Computed values

crystal & symmetry & system & method & remark & result & observed \\
\hline
LaSc2Ga2N5 & No. 166 & - & PET-OMAD-S (machine-learned potential) & - & average volume per atom 11.6 Å³/atom & - \\
Au2InAg2Sb & P-4m2 & - & hybrid DFT (HSE06) & - & enthalpy of formation -0.06 eV per atom & - \\
In2Si2Te3S3 & No. 8 & - & HSE06+D3(BJ) & doubtful & directionally averaged hole effective mass (harmonic mean) 0.499 m_0 & - \\
CsCdP & No. 187 & - & DFT (r2SCAN) & - & average volume per atom 32.8 Å³/atom & - \\
CdHg2TeSSe & P21 & - & PET-OMAD-S (machine-learned potential) & - & enthalpy of formation -0.28 eV per atom & - \\
BaSrF4 & No. 129 & 2:2 superlattice & DFT-PBEsol & - & average electron effective mass 0.50 m_0 & - \\
BaMoSbO6 & No. 149 & - & DFT (r2SCAN) & - & enthalpy of formation -2.20 eV per atom & - \\
InGa3As3P & Pm & - & hybrid DFT (HSE06) & - & computed direct band gap 1.245 eV & - \\
Rb4SeTe & No. 166 & - & vdW-DF3-opt1 & doubtful & directionally averaged hole effective mass (harmonic mean) 2.273 m_0 & - \\
In4Se5S & No. 8 & uniaxially strained by -1.2% along [010] & PET-OMat-S+D3(BJ) (machine-learned potential) & - & average volume per atom 24.9 Å³/atom & - \\
NbWMo2 & Imm2 & - & DFT-PBEsol & - & VRH Poisson's ratio 0.307; vL (polycrystal) 5.884 km/s; isotropic aggregate VS 3.107 km/s; Debye temperature from elastic wave velocities 411.4 K & - \\
Cs2Cd2SnTe4 & C2/m & -3% uniaxial strain along [100] & HISS & - & computed band gap Eg 1.86 eV & - \\
Mg2CuAu4 & No. 139 & - & DFT (r2SCAN) & - & enthalpy of formation -0.34 eV per atom & - \\
Sc2FeRu & No. 123 & - & hybrid DFT (HSE06) & - & net magnetization 0.56 μB/atom & - \\
CsKLi2Te2 & No. 99 & - & DFT (LDA) & - & enthalpy of formation -1.10 eV per atom & - \\
ilmenite-type LiNbO3 & No. 148 & (0001) in-plane biaxial strain of +1% & DFT (r2SCAN) & - & lattice parameter a 5.261 Å; c-axis lattice parameter 14.18 Å; calculated density 4.333 g/cm3; average nearest-neighbor distance 1.945 Å; smallest first-neighbour distance of lithium 2.170 Å; distance from lithium to the furthest atom in its first coordination sphere 2.263 Å & unstrained LiNbO3 (R-3): a = 5.212, c = 14.356 Å (powder, Powder X-ray Rietveld refinement); unstrained LiNbO3 (R3c): density 4.64 g/cm³ (298 K) \\
MgZn3Hg2S5Se & Cm & - & DFT (r2SCAN) & without LO-TO splitting & highest-frequency Γ mode without LO–TO splitting 354 1/cm & - \\
chalcopyrite CuAlS2 & I-42d & - & M08-SO & - & computed direct band gap 5.396 eV & band gap 3.5 eV (chalcopyrite) \\
CsBi2F7 & Cmmm & - & r2SCAN+D3(BJ)-ATM & - & average volume per atom 19.5 Å³/atom & - \\
YScAl2N4 & No. 160 & (10-10) in-plane biaxial strain of -0.8% & DFT (r2SCAN) & - & lattice parameter a 3.115 Å; c-axis lattice parameter 30.20 Å; calculated density 4.819 g/cm3; average nearest-neighbor distance 2.154 Å; smallest first-neighbour distance of aluminum 2.090 Å; distance from aluminum to the furthest atom in its first coordination sphere 2.157 Å & - \\
CdHgZn6Se8 & P3m1 & - & DD-r2SCANH & - & computed band gap Eg 1.53 eV & - \\
NaCl-type LaN & - & - & hybrid DFT (HSE06) & doubtful: it includes the strain energy of another functional's geometry & total energy per atom referenced to the wurtzite (B4) structure 5.36 meV atom⁻¹ & - \\
Cd2SnGeAs4 & No. 121 & - & DFT (r2SCAN) & - & electronic density of states near the Fermi level (within about 0.4 eV) 0.121 states/eV per atom & - \\
MgHg2SSe2 & No. 71 & - & hybrid DFT (HSE06) & - & electronic density of states near the Fermi level (within about 0.2 eV) 0.191 states/eV per atom & - \\
YAgSe2 & No. 12 & (010) in-plane biaxial strain of -0.5% & DFT (r2SCAN) & - & E(ε) − E(0) 0.322 meV atom⁻¹; mean biaxial stress (tension positive) -0.399 GPa & - \\
HfTi2Al4 & No. 139 & - & r2SCAN+rVV10 & - & average volume per atom 16.8 Å³/atom & - \\
CsGaSe2 & No. 15 & external pressure of 1.5 GPa & MGGAC & - & computed band gap Eg 3.53 eV & - \\
MgTiCuZn & F-43m & +2% biaxial strain in the (110) plane & AM05 & - & electronic density of states near the Fermi level (within about 0.2 eV) 0.548 states/eV per atom; average Fermi velocity 4.040 10⁵ m/s; E(ε) − E(0) 7.628 meV atom⁻¹; mean biaxial stress (tension positive) 4.024 GPa & - \\
MgTiIrZn & F-43m & - & MS2 & - & enthalpy of formation -0.41 eV per atom & - \\
MgHfPtZn & No. 216 & - & MACE-MPA-0 (machine-learned potential) & - & bulk modulus K 124 GPa & - \\
SnCdZnO3 & No. 164 & - & SevenNet-l3i5 (machine-learned potential) & without LO-TO splitting & highest-frequency Γ mode without LO–TO splitting 438 1/cm & - \\
SbO2At & No. 63 & (001) in-plane biaxial strain of +2%, no out-of-plane cell relaxation & HSE06+D3(BJ) & - & E(ε) − E(0) 11.25 meV atom⁻¹; mean biaxial stress (tension positive) 4.428 GPa & - \\